Relaxed structures from a DFT study of Ce on B's site in BN (F-43m)

They can include metastable forms and reference structures, such as a clean host or a free molecule. Learned potentials proposed many of the starting structures, and made any amorphous part.

A periodic cell (B63CeN64, charge +1), relaxed in HSE06 with forces of up to 0.15 eV/Å left:
128
Lattice="-7.2194 0 7.2194 0 7.2194 7.2194 -7.2194 7.2194 0" pbc="T T T"
Ce -7.221 7.217 0.019
B -3.615 1.808 1.808
B -5.412 3.604 1.808
B -1.809 3.613 1.808
B -3.606 5.41 1.808
N -2.707 2.705 2.704
N -4.514 4.512 2.704
N -6.326 6.325 2.702
N -8.113 8.112 2.701
B -5.412 1.807 3.605
B -1.809 1.808 3.614
B -3.61 3.609 3.61
B 0 3.61 3.611
B -9.033 5.406 3.63
B -5.411 5.41 3.614
B -1.809 5.41 3.605
B -7.22 7.218 3.62
B -3.61 7.219 3.611
B -5.407 9.031 3.63
N -4.513 2.706 4.51
N -6.315 4.512 4.511
N -2.707 4.512 4.51
N -8.123 6.315 4.513
N -4.514 6.314 4.511
N -9.926 8.123 4.511
N -6.316 8.122 4.513
N -8.124 9.925 4.51
B -3.606 1.808 5.41
B -9.032 3.628 5.407
B -5.411 3.613 5.411
B -1.809 3.604 5.41
B -10.811 5.407 5.407
B -7.218 5.416 5.416
B -3.615 5.41 5.41
B -9.023 7.221 5.416
B -5.417 7.216 5.416
B -7.222 9.021 5.416
B -3.629 9.03 5.407
B -5.408 10.809 5.407
N -6.325 2.704 6.322
N -8.123 4.514 6.314
N -4.513 4.512 6.312
N -9.924 6.315 6.314
N -6.318 6.316 6.315
N -2.706 6.323 6.322
N -11.734 8.114 6.322
N -8.122 8.12 6.315
N -4.515 8.121 6.314
N -9.926 9.925 6.312
N -6.317 9.923 6.314
N -8.115 11.732 6.322
B -7.219 3.619 7.219
B -3.61 3.609 7.219
B -9.023 5.416 7.221
B -5.417 5.415 7.217
B -10.819 7.22 7.219
B -7.22 7.218 7.219
B -3.62 7.217 7.219
B -9.023 9.021 7.217
B -5.417 9.021 7.221
B -7.221 10.818 7.219
B -3.61 10.828 7.219
B -12.559 9.098 7.256
B -9.099 12.558 7.255
N -8.114 2.704 8.111
N -9.927 4.512 8.121
N -6.316 4.514 8.121
N -11.735 6.324 8.112
N -8.122 6.316 8.119
N -4.515 6.315 8.121
N -9.925 8.122 8.121
N -6.318 8.12 8.119
N -2.705 8.112 8.112
N -8.124 9.923 8.121
N -4.513 9.925 8.121
N -11.688 9.97 8.126
N -9.971 11.686 8.126
N -6.326 11.733 8.111
N -13.29 8.367 8.362
N -8.368 13.29 8.361
B -5.407 3.629 9.032
B -7.222 5.415 9.022
B -3.63 5.405 9.033
B -9.023 7.216 9.022
B -5.417 7.22 9.022
B -10.809 9.032 9.032
B -7.218 9.021 9.022
B -9.033 10.808 9.032
B -12.558 7.258 9.098
B -14.4 9.099 9.099
B -7.259 12.557 9.098
B -9.1 14.399 9.098
N -8.124 4.511 9.924
N -9.927 6.314 9.924
N -6.316 6.315 9.922
N -8.123 8.122 9.922
N -4.513 8.123 9.924
N -9.927 9.926 9.926
N -6.315 9.925 9.924
N -11.732 11.73 9.926
N -11.688 8.126 9.969
N -13.532 9.97 9.969
N -8.127 11.686 9.969
N -9.971 13.531 9.969
B -5.408 5.406 10.811
B -7.22 7.218 10.818
B -3.611 7.218 10.83
B -9.032 9.03 10.81
B -10.829 10.828 10.83
B -7.22 10.827 10.83
N -8.116 6.323 11.73
N -9.969 8.125 11.688
N -6.324 8.114 11.73
N -11.732 9.926 11.73
N -8.127 9.967 11.688
N -13.532 11.689 11.688
N -9.928 11.73 11.73
N -11.69 13.531 11.688
B -9.096 7.255 12.561
B -7.257 9.094 12.561
B -14.402 12.562 12.561
B -12.564 14.401 12.561
N -8.356 8.354 13.295
N -13.303 13.302 13.295
N -9.969 9.967 13.531
N -11.69 11.689 13.531
B -9.096 9.095 14.399
B -12.563 12.561 14.398

A periodic cell (B63CeN64, net moment 1 μB), relaxed in HSE06 with forces of up to 0.12 eV/Å left:
128
Lattice="-7.2194 0 7.2194 0 7.2194 7.2194 -7.2194 7.2194 0" pbc="T T T"
Ce -7.223 7.221 0.017
B -1.805 3.609 1.804
N -2.706 2.705 2.704
N -4.514 4.513 2.703
N -6.327 6.325 2.705
N -8.114 8.112 2.708
B -3.61 3.609 3.609
B -9.033 5.405 3.628
B -5.415 5.414 3.611
B -1.806 5.413 3.608
B -10.829 7.217 3.611
B -7.22 7.218 3.616
B -3.611 7.22 3.609
B -9.024 9.023 3.612
B -5.407 9.031 3.628
B -7.219 10.828 3.611
N -4.513 2.705 4.511
N -6.316 4.513 4.512
N -2.707 4.512 4.511
N -8.123 6.314 4.514
N -4.514 6.314 4.511
N -9.925 8.123 4.512
N -6.316 8.122 4.514
N -8.124 9.923 4.512
B -9.033 3.627 5.406
B -5.415 3.61 5.414
B -10.813 5.406 5.407
B -7.219 5.414 5.416
B -3.611 5.413 5.414
B -9.023 7.219 5.416
B -5.416 7.217 5.416
B -10.826 9.023 5.414
B -7.221 9.022 5.416
B -3.628 9.032 5.406
B -9.025 10.825 5.415
B -5.408 10.812 5.407
N -6.326 2.705 6.323
N -8.123 4.514 6.314
N -4.514 4.513 6.312
N -9.923 6.314 6.314
N -6.318 6.316 6.316
N -2.707 6.325 6.323
N -11.727 8.114 6.322
N -8.121 8.12 6.316
N -4.516 8.122 6.314
N -9.925 9.923 6.313
N -6.316 9.922 6.314
N -8.115 11.726 6.322
B -7.219 3.613 7.219
B -9.023 5.415 7.221
B -5.415 5.414 7.218
B -10.823 7.219 7.219
B -7.22 7.218 7.22
B -3.615 7.217 7.219
B -9.024 9.022 7.219
B -5.416 9.022 7.221
B -10.829 10.828 7.22
B -7.221 10.821 7.219
B -3.612 10.829 7.218
B -12.566 9.088 7.267
B -9.09 12.564 7.268
N -8.114 2.705 8.11
N -9.926 4.512 8.121
N -6.316 4.514 8.121
N -11.73 6.325 8.111
N -8.121 6.316 8.12
N -4.515 6.314 8.121
N -9.923 8.122 8.122
N -6.318 8.12 8.12
N -2.706 8.112 8.11
N -8.124 9.922 8.122
N -4.514 9.924 8.121
N -11.683 9.974 8.124
N -9.975 11.682 8.124
N -6.327 11.729 8.111
N -13.27 8.387 8.382
N -8.389 13.269 8.382
B -5.406 3.626 9.033
B -10.828 5.414 9.024
B -7.221 5.414 9.024
B -3.627 5.405 9.033
B -9.024 7.217 9.024
B -5.416 7.219 9.024
B -10.812 9.032 9.033
B -7.219 9.022 9.023
B -3.611 9.023 9.024
B -9.033 10.811 9.033
B -5.416 10.826 9.023
B -12.568 7.266 9.089
B -14.388 9.089 9.092
B -7.268 12.567 9.089
B -9.091 14.387 9.092
N -8.124 4.512 9.923
N -9.926 6.314 9.923
N -6.316 6.314 9.922
N -8.123 8.122 9.922
N -4.514 8.123 9.923
N -9.928 9.927 9.926
N -6.315 9.924 9.923
N -11.732 11.73 9.926
N -11.685 8.123 9.972
N -13.534 9.973 9.973
N -8.125 11.683 9.972
N -9.975 13.532 9.974
B -5.407 5.406 10.813
B -7.22 7.218 10.824
B -9.034 9.032 10.811
B -5.415 9.023 10.827
B -10.83 10.828 10.83
B -7.221 10.829 10.828
N -8.115 6.324 11.728
N -9.976 8.124 11.681
N -6.325 8.114 11.729
N -11.732 9.927 11.73
N -8.126 9.974 11.681
N -13.535 11.684 11.684
N -9.928 11.731 11.73
N -11.685 13.533 11.684
B -9.092 7.27 12.565
B -7.272 9.091 12.565
B -14.39 12.567 12.57
B -12.569 14.389 12.571
N -8.385 8.383 13.266
N -13.281 13.28 13.273
N -9.975 9.974 13.532
N -11.687 11.685 13.534
B -9.093 9.092 14.385
B -12.572 12.57 14.39

A periodic cell (B63CeN64, charge -1, net moment 2 μB), relaxed in HSE06 with forces of up to 0.16 eV/Å left:
128
Lattice="-7.2194 0 7.2194 0 7.2194 7.2194 -7.2194 7.2194 0" pbc="T T T"
B -3.611 3.609 0.004
Ce -7.216 7.224 0.011
N -2.707 2.704 2.704
N -4.514 4.512 2.704
N -6.324 6.325 2.706
N -8.114 8.112 2.706
B -7.219 3.609 3.611
B -3.61 3.608 3.613
B -9.032 5.404 3.629
B -5.415 5.413 3.615
B -1.805 5.414 3.611
B -10.83 7.217 3.611
B -7.22 7.218 3.617
B -3.609 7.219 3.613
B -9.025 9.023 3.615
B -5.407 9.034 3.632
B -7.221 10.829 3.614
N -4.514 2.705 4.511
N -6.314 4.511 4.511
N -2.707 4.512 4.511
N -8.124 6.314 4.513
N -4.513 6.313 4.511
N -9.927 8.123 4.511
N -6.316 8.123 4.514
N -8.126 9.924 4.511
B -3.61 1.804 5.411
B -5.416 3.608 5.412
B -1.804 3.607 5.412
B -7.219 5.413 5.412
B -3.611 5.414 5.412
B -9.025 7.219 5.412
B -5.415 7.217 5.412
B -7.221 9.024 5.413
N -6.325 2.705 6.324
N -8.124 4.513 6.314
N -4.514 4.511 6.311
N -9.925 6.314 6.314
N -6.318 6.316 6.315
N -2.71 6.324 6.321
N -11.732 8.113 6.323
N -8.122 8.12 6.315
N -4.516 8.122 6.314
N -9.927 9.924 6.311
N -6.316 9.923 6.314
N -8.116 11.726 6.322
B -7.22 3.613 7.223
B -9.025 5.412 7.224
B -5.415 5.413 7.221
B -10.825 7.218 7.223
B -7.22 7.218 7.222
B -3.616 7.218 7.222
B -9.025 9.024 7.221
B -5.416 9.024 7.224
B -10.828 10.829 7.222
B -7.22 10.821 7.222
B -12.565 9.092 7.273
B -9.085 12.57 7.266
N -8.113 2.707 8.112
N -9.927 4.511 8.123
N -6.316 4.514 8.121
N -11.732 6.325 8.114
N -8.122 6.316 8.119
N -4.516 6.314 8.12
N -9.924 8.123 8.121
N -6.318 8.12 8.119
N -2.712 8.113 8.113
N -8.124 9.922 8.121
N -4.513 9.925 8.123
N -11.68 9.976 8.123
N -9.974 11.685 8.121
N -6.325 11.724 8.113
N -13.267 8.392 8.387
N -8.383 13.272 8.377
B -9.024 3.608 9.019
B -5.405 3.626 9.03
B -10.829 5.413 9.02
B -7.222 5.413 9.021
B -3.627 5.404 9.029
B -9.025 7.216 9.021
B -5.415 7.22 9.021
B -10.81 9.034 9.03
B -7.218 9.024 9.021
B -3.612 9.023 9.019
B -9.034 10.813 9.029
B -5.417 10.825 9.019
B -12.566 7.27 9.09
B -14.389 9.093 9.092
B -7.267 12.566 9.084
B -9.09 14.387 9.084
N -8.126 4.511 9.924
N -9.927 6.312 9.924
N -6.316 6.314 9.921
N -8.124 8.123 9.92
N -4.514 8.124 9.924
N -9.927 9.927 9.925
N -6.314 9.924 9.924
N -11.732 11.73 9.925
N -11.682 8.124 9.974
N -13.535 9.975 9.976
N -8.122 11.684 9.972
N -9.974 13.534 9.971
B -7.221 7.218 10.824
B -9.034 9.033 10.816
B -5.416 9.023 10.831
B -10.829 10.829 10.835
B -12.626 12.623 10.817
N -8.116 6.323 11.725
N -9.973 8.124 11.683
N -6.324 8.113 11.724
N -11.732 9.927 11.731
N -8.124 9.973 11.681
N -13.537 11.686 11.683
N -9.927 11.731 11.73
N -11.686 13.532 11.682
B -9.086 7.266 12.569
B -10.845 9.033 12.623
B -7.271 9.086 12.564
B -12.627 10.815 12.623
B -9.033 10.842 12.622
B -14.394 12.572 12.571
B -10.815 12.623 12.623
B -12.573 14.385 12.566
N -8.382 8.382 13.271
N -13.28 13.276 13.274
N -9.975 9.972 13.535
N -11.686 11.684 13.536
B -9.092 9.087 14.393
B -12.573 12.567 14.395

A periodic cell (B63CeN64, charge -3, net moment 4 μB), relaxed in HSE06 with forces of up to 0.22 eV/Å left:
128
Lattice="-7.2194 0 7.2194 0 7.2194 7.2194 -7.2194 7.2194 0" pbc="T T T"
B -3.61 3.609 0.004
B -1.804 3.609 1.803
B -3.61 5.415 1.804
N -2.706 2.705 2.704
N -4.514 4.513 2.704
N -6.325 6.324 2.709
N -8.116 8.114 2.711
B -3.61 0.002 3.61
B -5.415 1.804 3.611
B -7.216 3.609 3.61
B -3.61 3.608 3.61
B -0.004 3.608 3.61
B -9.032 5.406 3.626
B -5.416 5.415 3.612
B -1.805 5.414 3.61
B -7.221 7.219 3.618
B -3.611 7.215 3.61
B -9.024 9.022 3.613
B -5.407 9.031 3.627
N -4.512 2.706 4.511
N -6.314 4.513 4.511
N -2.708 4.51 4.51
N -8.124 6.315 4.515
N -4.514 6.312 4.511
N -9.926 8.124 4.511
N -6.316 8.122 4.515
N -8.126 9.924 4.511
B -5.415 3.611 5.415
B -7.218 5.413 5.417
B -3.614 5.413 5.415
B -9.025 7.221 5.417
B -5.414 7.216 5.417
B -10.826 9.023 5.416
B -7.222 9.023 5.417
B -3.626 9.034 5.407
B -9.024 10.825 5.415
B -5.406 10.813 5.408
N -6.322 2.713 6.321
N -8.123 4.515 6.314
N -4.514 4.512 6.31
N -9.923 6.314 6.314
N -6.317 6.316 6.316
N -2.714 6.32 6.32
N -11.723 8.116 6.32
N -8.122 8.121 6.316
N -4.516 8.122 6.314
N -9.925 9.924 6.311
N -6.316 9.921 6.314
N -8.118 11.721 6.32
B -7.218 3.615 7.22
B -3.61 3.609 7.215
B -9.024 5.413 7.222
B -5.414 5.412 7.218
B -10.822 7.22 7.219
B -7.22 7.218 7.222
B -3.617 7.216 7.219
B -9.025 9.024 7.219
B -5.415 9.023 7.222
B -7.221 10.821 7.22
B -12.57 9.086 7.263
B -9.087 12.569 7.263
N -8.113 2.707 8.11
N -9.926 4.512 8.123
N -6.316 4.515 8.122
N -11.73 6.325 8.111
N -8.122 6.316 8.121
N -4.516 6.314 8.122
N -9.923 8.123 8.122
N -6.317 8.12 8.121
N -2.709 8.112 8.111
N -8.124 9.921 8.122
N -4.513 9.925 8.123
N -11.683 9.974 8.12
N -9.975 11.682 8.12
N -6.327 11.728 8.111
N -13.272 8.386 8.382
N -8.386 13.272 8.38
B -7.222 5.412 9.027
B -9.025 7.216 9.027
B -5.414 7.221 9.027
B -10.813 9.032 9.034
B -7.217 9.024 9.027
B -3.61 9.022 9.023
B -12.626 10.844 9.033
B -9.033 10.813 9.033
B -5.416 10.827 9.023
B -10.845 12.624 9.033
B -12.572 7.266 9.088
B -14.392 9.084 9.09
B -7.268 12.571 9.088
B -9.085 14.391 9.089
N -8.126 4.511 9.924
N -9.927 6.311 9.924
N -6.316 6.314 9.923
N -8.124 8.123 9.923
N -4.513 8.125 9.924
N -9.928 9.927 9.925
N -6.313 9.925 9.924
N -11.731 11.73 9.925
N -11.685 8.123 9.973
N -13.536 9.973 9.973
N -8.123 11.683 9.972
N -9.975 13.534 9.973
B -7.22 7.218 10.826
B -9.036 9.034 10.815
B -10.83 10.829 10.831
B -12.624 12.622 10.815
N -8.116 6.322 11.728
N -9.978 8.123 11.68
N -6.324 8.114 11.728
N -11.733 9.926 11.73
N -8.124 9.976 11.68
N -13.536 11.681 11.681
N -9.927 11.731 11.73
N -11.683 13.534 11.681
B -9.096 7.264 12.569
B -7.267 9.095 12.57
B -9.035 10.843 12.627
B -14.393 12.562 12.572
B -10.815 12.623 12.628
B -12.565 14.392 12.572
N -8.392 8.389 13.262
N -13.272 13.27 13.267
N -9.977 9.976 13.533
N -11.684 11.682 13.534
Ce -7.225 7.219 14.428
B -9.093 9.091 14.387
B -12.569 12.567 14.389

A periodic cell (B63CeN64, charge -2, net moment 3 μB), relaxed in HSE06 with forces of up to 0.11 eV/Å left:
128
Lattice="-7.2194 0 7.2194 0 7.2194 7.2194 -7.2194 7.2194 0" pbc="T T T"
B -3.612 3.612 0.002
Ce -7.22 7.214 0.011
B -5.415 3.611 1.803
B -3.611 5.412 1.803
N -2.707 2.706 2.703
N -4.514 4.513 2.704
N -6.326 6.325 2.703
N -8.116 8.114 2.709
B -3.61 0.003 3.611
B -7.219 3.611 3.609
B -3.611 3.612 3.609
B -0.003 3.61 3.611
B -5.415 5.411 3.609
B -1.804 5.41 3.609
B -7.221 7.221 3.615
B -9.025 9.02 3.611
B -5.407 9.03 3.627
N -4.513 2.707 4.511
N -6.314 4.513 4.511
N -2.707 4.512 4.511
N -8.123 6.315 4.514
N -4.513 6.312 4.511
N -9.926 8.124 4.511
N -6.316 8.121 4.514
N -8.126 9.924 4.511
B -9.033 3.628 5.409
B -5.414 3.613 5.415
B -7.219 5.41 5.416
B -3.611 5.41 5.416
B -9.024 7.223 5.416
B -5.414 7.219 5.416
B -10.828 9.02 5.416
B -7.222 9.021 5.416
B -3.628 9.031 5.409
B -9.022 10.828 5.416
N -6.326 2.709 6.321
N -8.124 4.515 6.314
N -4.513 4.512 6.31
N -9.924 6.314 6.314
N -6.317 6.315 6.315
N -2.707 6.325 6.321
N -11.725 8.115 6.32
N -8.122 8.12 6.316
N -4.516 8.122 6.314
N -9.925 9.924 6.31
N -6.315 9.921 6.314
N -8.116 11.722 6.322
B -7.22 3.618 7.22
B -3.61 3.609 7.215
B -9.025 5.41 7.221
B -5.413 5.41 7.218
B -10.823 7.223 7.218
B -7.22 7.221 7.22
B -3.615 7.221 7.22
B -9.025 9.021 7.217
B -5.414 9.02 7.221
B -7.221 10.821 7.218
B -12.566 9.087 7.262
B -9.089 12.561 7.264
N -8.113 2.71 8.112
N -9.927 4.513 8.123
N -6.315 4.515 8.122
N -11.73 6.326 8.112
N -8.122 6.316 8.12
N -4.515 6.315 8.121
N -9.923 8.122 8.121
N -6.318 8.12 8.12
N -2.71 8.113 8.113
N -8.124 9.92 8.121
N -4.514 9.925 8.123
N -11.682 9.975 8.12
N -9.977 11.679 8.121
N -6.328 11.726 8.111
N -13.27 8.39 8.378
N -8.393 13.266 8.382
B -9.022 3.614 9.023
B -5.405 3.626 9.033
B -7.222 5.41 9.026
B -9.024 7.219 9.025
B -5.413 7.223 9.026
B -10.814 9.031 9.033
B -7.219 9.021 9.026
B -3.613 9.019 9.024
B -9.033 10.814 9.033
B -10.846 12.62 9.033
B -12.569 7.272 9.087
B -14.391 9.087 9.091
B -7.27 12.564 9.088
B -9.09 14.391 9.092
N -8.125 4.512 9.924
N -9.927 6.312 9.924
N -6.316 6.315 9.922
N -8.123 8.122 9.922
N -4.513 8.125 9.925
N -9.928 9.927 9.924
N -6.313 9.925 9.923
N -11.731 11.729 9.925
N -11.685 8.124 9.972
N -13.536 9.973 9.974
N -8.124 11.682 9.973
N -9.975 13.533 9.974
B -10.83 7.222 10.828
B -7.219 7.221 10.826
B -9.034 9.031 10.811
B -5.414 9.021 10.828
B -10.831 10.831 10.831
B -12.625 12.62 10.815
B -9.033 12.621 10.847
N -8.116 6.324 11.729
N -9.976 8.125 11.68
N -6.324 8.115 11.728
N -11.733 9.926 11.731
N -8.125 9.974 11.68
N -13.535 11.683 11.683
N -9.927 11.73 11.73
N -11.685 13.533 11.682
B -9.089 7.276 12.567
B -7.271 9.089 12.567
B -12.624 10.817 12.628
B -14.391 12.565 12.573
B -10.816 12.619 12.628
B -12.567 14.392 12.572
N -8.385 8.385 13.27
N -13.276 13.276 13.271
N -9.976 9.974 13.535
N -11.685 11.683 13.535
B -9.091 9.088 14.39
B -12.571 12.566 14.39

A periodic cell (B63CeN64, charge +2, net moment 1 μB), relaxed in DD-RSH-CAM with forces of up to 0.24 eV/Å left:
128
Lattice="-7.2194 0 7.2194 0 7.2194 7.2194 -7.2194 7.2194 0" pbc="T T T"
B -1.816 3.612 1.812
B -3.606 5.403 1.811
N -2.711 2.7 2.7
N -4.518 4.507 2.7
N -6.324 6.334 2.691
N -8.104 8.114 2.691
B -1.816 1.81 3.613
B -3.615 3.604 3.606
B -0.007 3.62 3.621
B -9.028 5.411 3.627
B -5.409 5.402 3.613
B -1.818 5.4 3.595
B -7.217 7.221 3.622
B -3.599 7.211 3.62
B -5.399 9.039 3.648
N -4.518 2.7 4.507
N -6.318 4.509 4.507
N -2.717 4.502 4.501
N -8.121 6.317 4.51
N -4.519 6.309 4.505
N -9.929 8.12 4.507
N -6.316 8.122 4.512
N -8.128 9.919 4.505
B -0.006 5.337 5.339
B -1.884 7.21 5.336
B -3.607 1.809 5.404
B -9.027 3.626 5.411
B -5.41 3.611 5.404
B -1.819 3.593 5.401
B -10.813 5.412 5.411
B -7.217 5.416 5.416
B -3.627 5.4 5.401
B -9.022 7.221 5.416
B -5.419 7.213 5.415
B -7.225 9.019 5.415
B -3.627 9.023 5.409
B -5.416 10.812 5.409
N -6.323 2.694 6.332
N -8.121 4.511 6.316
N -4.519 4.506 6.308
N -9.927 6.317 6.316
N -6.319 6.314 6.313
N -2.726 6.305 6.304
N -11.743 8.115 6.331
N -8.124 8.119 6.313
N -4.517 8.118 6.311
N -9.932 9.919 6.308
N -6.32 9.921 6.311
N -8.133 11.713 6.305
B -7.217 3.622 7.221
B -3.6 3.619 7.211
B -1.885 5.333 7.21
B -9.022 5.416 7.222
B -5.419 5.414 7.214
B -10.816 7.221 7.221
B -7.222 7.216 7.217
B -3.629 7.207 7.209
B -9.024 9.019 7.214
B -5.421 9.017 7.218
B -1.881 9.07 7.193
B -7.23 10.81 7.209
B -3.613 10.826 7.224
B -5.369 12.56 7.193
B -12.518 9.138 7.25
Ce -14.321 7.345 7.358
N -8.105 2.694 8.114
N -9.929 4.508 8.119
N -6.316 4.513 8.122
N -11.743 6.333 8.115
N -8.124 6.314 8.118
N -4.517 6.312 8.117
N -9.925 8.123 8.122
N -6.32 8.118 8.117
N -2.713 8.109 8.108
N -8.126 9.921 8.117
N -4.516 9.922 8.118
N -11.668 9.989 8.137
N -9.963 11.694 8.119
N -6.329 11.726 8.108
N -8.353 13.305 8.268
N -13.215 8.438 8.433
B -5.399 3.648 9.041
B -7.225 5.415 9.021
B -3.627 5.408 9.025
B -9.024 7.213 9.021
B -5.421 7.217 9.018
B -10.79 9.039 9.041
B -7.221 9.017 9.018
B -3.623 9.025 9.026
B -9.03 10.811 9.024
B -5.413 10.816 9.026
B -1.884 7.191 9.071
B -12.516 7.251 9.139
B -14.405 9.14 9.14
B -7.246 12.555 9.07
N -8.128 4.506 9.919
N -9.932 6.309 9.919
N -6.32 6.313 9.92
N -8.126 8.118 9.92
N -4.516 8.119 9.921
N -9.917 9.931 9.931
N -6.319 9.922 9.921
N -11.727 11.74 9.931
N -11.667 8.136 9.989
N -13.522 9.99 9.988
N -8.126 11.701 9.953
N -9.957 13.532 9.953
B -5.415 5.409 10.814
B -7.23 7.208 10.811
B -3.613 7.221 10.827
B -9.03 9.023 10.813
B -5.414 9.024 10.817
B -10.825 10.833 10.834
B -7.217 10.826 10.827
N -8.132 6.306 11.713
N -9.961 8.118 11.695
N -6.329 8.109 11.724
N -11.727 9.931 11.739
N -8.127 9.954 11.701
N -13.54 11.697 11.697
N -9.924 11.734 11.733
N -11.704 13.532 11.701
B -5.369 7.19 12.56
B -7.246 9.069 12.558
N -8.347 8.271 13.309
N -13.388 13.318 13.316
N -9.956 9.954 13.529
N -11.704 11.703 13.53

A periodic cell (B63CeN64, charge +1), relaxed in DD-RSH-CAM with forces of up to 0.20 eV/Å left:
128
Lattice="-7.2194 0 7.2194 0 7.2194 7.2194 -7.2194 7.2194 0" pbc="T T T"
Ce -7.222 7.216 0.021
B -3.615 1.808 1.809
B -5.411 3.604 1.809
B -1.809 3.613 1.809
B -3.605 5.41 1.809
N -2.707 2.705 2.704
N -4.514 4.512 2.704
N -6.326 6.325 2.702
N -8.113 8.112 2.702
B -5.411 1.808 3.604
B -1.81 1.808 3.614
B -3.61 3.609 3.61
B -9.033 5.405 3.631
B -5.411 5.409 3.614
B -1.809 5.409 3.604
B -7.22 7.218 3.62
B -3.609 7.22 3.611
B -5.407 9.032 3.631
B -7.218 10.829 3.611
N -4.513 2.706 4.51
N -6.316 4.512 4.51
N -2.708 4.511 4.51
N -8.123 6.315 4.513
N -4.514 6.314 4.51
N -9.926 8.123 4.51
N -6.316 8.122 4.513
N -8.124 9.925 4.51
B -3.605 1.808 5.41
B -9.032 3.628 5.407
B -5.411 3.614 5.41
B -1.81 3.604 5.41
B -10.81 5.407 5.407
B -7.217 5.416 5.416
B -3.615 5.409 5.41
B -9.023 7.221 5.416
B -5.417 7.216 5.416
B -7.222 9.021 5.416
B -3.629 9.03 5.407
B -5.408 10.809 5.407
N -6.324 2.705 6.322
N -8.123 4.514 6.314
N -4.513 4.512 6.312
N -9.924 6.315 6.314
N -6.318 6.316 6.315
N -2.707 6.322 6.322
N -11.733 8.114 6.322
N -8.122 8.12 6.315
N -4.516 8.121 6.314
N -9.927 9.925 6.312
N -6.317 9.923 6.314
N -8.115 11.732 6.322
B -7.219 3.619 7.219
B -9.023 5.416 7.221
B -5.417 5.415 7.217
B -10.819 7.22 7.219
B -7.22 7.218 7.219
B -3.621 7.217 7.219
B -9.023 9.021 7.217
B -5.417 9.021 7.221
B -10.829 10.828 7.22
B -7.221 10.817 7.219
B -3.61 10.828 7.217
B -12.557 9.1 7.257
B -9.101 12.556 7.257
N -8.113 2.704 8.111
N -9.927 4.511 8.121
N -6.316 4.514 8.121
N -11.734 6.324 8.112
N -8.122 6.316 8.119
N -4.516 6.315 8.121
N -9.924 8.122 8.121
N -6.318 8.121 8.119
N -2.706 8.112 8.112
N -8.124 9.922 8.12
N -4.513 9.925 8.121
N -11.687 9.971 8.125
N -9.972 11.686 8.125
N -6.326 11.733 8.111
N -13.29 8.367 8.361
N -8.369 13.289 8.36
B -5.407 3.63 9.033
B -7.222 5.416 9.022
B -3.631 5.405 9.033
B -9.023 7.216 9.022
B -5.417 7.221 9.022
B -10.809 9.032 9.033
B -7.218 9.021 9.022
B -9.033 10.808 9.033
B -12.556 7.259 9.1
B -14.398 9.101 9.1
B -7.261 12.555 9.1
B -9.102 14.397 9.1
N -8.124 4.511 9.923
N -9.927 6.314 9.924
N -6.316 6.315 9.921
N -8.123 8.122 9.921
N -4.513 8.123 9.924
N -9.927 9.926 9.926
N -6.316 9.926 9.924
N -11.732 11.73 9.926
N -11.687 8.126 9.97
N -13.532 9.971 9.97
N -8.127 11.686 9.97
N -9.972 13.531 9.97
B -5.408 5.406 10.81
B -7.22 7.218 10.818
B -9.032 9.031 10.81
B -10.829 10.828 10.83
B -7.222 10.827 10.83
B -10.83 14.436 10.83
N -8.116 6.322 11.729
N -9.969 8.125 11.688
N -6.324 8.114 11.729
N -11.732 9.926 11.73
N -8.126 9.968 11.688
N -13.533 11.689 11.688
N -9.928 11.73 11.731
N -11.69 13.531 11.688
B -9.097 7.257 12.559
B -7.259 9.095 12.559
B -14.4 12.561 12.559
B -12.562 14.399 12.559
N -8.355 8.353 13.295
N -13.305 13.303 13.295
N -9.969 9.967 13.531
N -11.69 11.689 13.531
B -9.098 9.096 14.397
B -12.561 12.56 14.396
